Zn3Ta2O8 (C2/c): calculated and measured properties

Volume: lab: 12.26 Å³/atom (diffraction) | calculated: the RPA on the volume (on r²SCAN's orbitals) 12.3 Å³/atom; PBEsol 12.22 Å³/atom; r²SCAN0 12.1 Å³/atom; r²SCANh 11.14 Å³/atom; r2SCAN 12.24 Å³/atom; HSE06 12.37 Å³/atom; r²SCAN+rVV10 12.1 Å³/atom
Band gap: lab: 4.5 eV (powder, UV-Vis diffuse reflectance) | calculated: r2SCAN 4.26 eV; PBEsol 3.62 eV; G0W0 with spin-orbit coupling 5.79 eV; GW (G0W0@r²SCAN) 5.81 eV; r²SCAN0 6.64 eV; G0W0@r²SCAN 5.89 eV; QSGW 7.14 eV; r²SCAN+rVV10 4.25 eV; QSGW with the vertex 6.78 eV; an optimally tuned hybrid with spin-orbit coupling 6.21 eV; HSE06 5.46 eV; evGW0 6.14 eV; TASK 5.07 eV; r²SCANh 5.29 eV